- LaZn<sub>2</sub> (space group P6/mmm, No. 191), +0.75% shear deformation between [1-100] and [0001]: PBEsol (remark: without LO-TO splitting) highest phonon wavenumber at q = 0 (without LO–TO splitting) 168 cm⁻¹
- ordered Si<sub>0.5</sub>Ge<sub>0.5</sub> (space group P-3m1, No. 164): GFN1-xTB (tight binding) (remark: without LO-TO splitting) highest phonon wavenumber at q = 0 (without LO–TO splitting) 439 cm⁻¹; vs experimental value: Si0.5Ge0.5 (diamond-type random alloy, Fd-3m): highest zone-centre phonon = 490 cm⁻¹ (film, 300 K, Raman scattering)